Calculations on CaSr3S4 (P4/mmm) with r2SCAN+D3(BJ)-ATM yield an ε(0) of 11.1.
Calculations on BaSrCa2Zn2Te6 (Amm2) with r2SCAN yield an ε(0) of 13.5.
Calculations on half-Heusler TaFeSb with PBEsol yield an ε(0) of 35.6.
With PBEsol, we obtain for AgAl3As2Te2 (P-4m2) (remark: doubtful) an ε(0) of 11.6.
With PBEsol, we obtain for BaSrSnTe3 (C2/m) an ε(0) of 23.9.
With r2SCAN+D4, we obtain for AlIn3N4 (P-43m) (remark: doubtful) an ε(0) of 11.5.
Calculations on LiTaRuPb (F-43m) with PBEsol yield an ε(0) of 42.2.
With r2SCAN+D3(BJ), we obtain for KNaCa2Cl2Br4 (Amm2) an ε(0) of 7.3.
Calculations on BaMgO2 (P3_121) with r2SCAN yield an ε(0) of 12.2.
Calculations on R-niobia (C2/m) ([010]–[001] shear strain: +3.6%) with r2SCAN yield an ε(0) of 21.7. In the lab, unstrained Nb2O5 (amorphous) shows a static permittivity of 41.4 (ac value).
With PBEsol, we obtain for wurtzite zinc(II) sulfide (P6_3mc) an ε(0) of 8.8. When ZnS (cubic, F-43m) is measured, the static permittivity is 8.2 (single crystal, free (constant stress)).
With r2SCAN, we obtain for Bi2GeO5 (Cmc2_1) an ε(0) of 32.6.
Calculations on SrMgZn2F8 (Cmmm) ((001) in-plane biaxial strain of +2.4%) with r2SCAN yield an ε(0) of 9.8.
With PBEsol, we obtain for Ga2AlP2As (Cm) (-0.8% strain applied along the [100] axis) an ε(0) of 12.6.
With PBEsol, we obtain for LiYS2 (R-3m) an ε(0) of 17.7.
With r2SCAN, we obtain for spinel zinc gallium oxide (-1.5% strain applied along the [111] axis) an ε(0) of 10.4. In experiments on ZnGa2O4 (spinel, Fd-3m), the static permittivity is 9.8 (at 9 GHz, depends on ceramic density).
Calculations on 2H delafossite silver aluminum oxide ((11-20) in-plane biaxial strain of +1.5%) with r2SCAN+D3(BJ) yield an ε(0) of 10.2.
Calculations on YVO4 (yttrium vanadate) (I4_1/amd) ((001) in-plane biaxial strain of -1.5%) with PBEsol yield an ε(0) of 11.6. In the lab, unstrained YVO4 (I41/amd) shows a static permittivity of 11.03 (polycrystal, microwave TE01δ resonator).
Calculations on Sr2Hf3S8 (C2/m) (6 GPa) with r2SCAN yield an ε(0) of 16.1.
Calculations on ScCu2AlO4 (P-3m1) with PBEsol yield an ε(0) of 11.5.
With r2SCAN, we obtain for Na3VS2Se2 (Cmm2) an ε(0) of 3.3.
Calculations on chalcopyrite AgAlSe2 (I-42d) (+2% uniaxial strain along [100], other dimensions held) with PBEsol (remark: doubtful) yield an ε(0) of 9.8.
Calculations on hexagonal gallium(III) nitride ((11-20) in-plane biaxial strain of +3%) with PBEsol yield an ε(0) of 11.3. In the lab, unstrained GaN (P63mc) shows a static permittivity of 10 (300 K).
With r2SCAN, we obtain for B3As2Sb (Imm2) an ε(0) of 10.2.